Simulation summary

α-cristobalite germanium oxide by MACE-MPA-0+D3(BJ) (machine-learned potential) -> relative total energy (P6222 phase taken as zero) -66.13 meV per atom
Si<sub>7</sub>C (P-43m) by GFN1-xTB (tight binding) -> density of electronic states g(E) within roughly 0.2 eV on either side of the Fermi level 0.201 states/eV per atom
hexagonal-diamond germanium, +3.6% shear strain between [11-20] and [0001] by Tersoff (force field) (remark: without LO-TO splitting) -> highest optical phonon frequency at Γ 337 1/cm; vs expt.: unstrained Ge (4-layer polytype, P63/mmc): highest zone-centre phonon = 299 cm⁻¹ (powder, Raman)
LaCrNi<sub>2</sub>Tl<sub>6</sub> (Pmmn) by GGA-PBE -> magnetic moment 0.38 Bohr magnetons per atom
CoPtPdNi (Pm) by PET-OMat-S (machine-learned potential) (remark: without LO-TO splitting) -> highest optical phonon frequency at Γ 237 1/cm
ε-Cu<sub>3</sub>Sn (Pmmn), -0.75% biaxial strain in the (001) plane by PET-OMAD-S (machine-learned potential) -> strain energy per atom 0.768 meV per atom, mean in-plane normal stress in the tension-positive convention -1.226 GPa
Ga<sub>3</sub>AlAs<sub>4</sub> (Cm) by GGA-PBEsol -> mean distance between the arsenic site and the 4 closest atoms 2.452 angstrom
Ag<sub>5</sub>CuGaSn (Pmm2) by CHGNet 0.3.0 (machine-learned potential) -> average volume per atom 17.8 Å³/atom
Y2GaAl3N6 (Cm) by GGA-PBEsol -> calculated energy band gap 2.11 eV
Ba2HfNbO6 (P4/mmm), +4.5% shear strain between [001] and [110] by GGA-PBEsol -> density of electronic states g(E) within roughly 0.2 eV on either side of the Fermi level 0.217 states/eV per atom, strain energy per atom 7.574 meV per atom, τ 3.873 GPa
BiAsSeTe<sub>2</sub> (R3m) by PBE+D3(BJ) -> average volume per atom 28.4 Å³/atom
high-temperature V3O5 (C2/c) by DFT-LDA -> magnetic moment 0.58 Bohr magnetons per atom